{"compound": "vanadium titanium silicide VTiSi2", "space_group": "No. 65", "system": "-1.5% uniaxial strain along [001]", "method": "MS2", "mean atomic volume [A^3/atom]": 13.7}
{"compound": "α-GeTe", "space_group": "R3m", "system": "-0.75% biaxial strain in the (0001) plane", "experimental value": "unstrained GeTe (Fm-3m): volume = 27.27 Å³/atom (diffraction)", "method": "DFT (PBEsol)", "mean atomic volume [A^3/atom]": 26.0}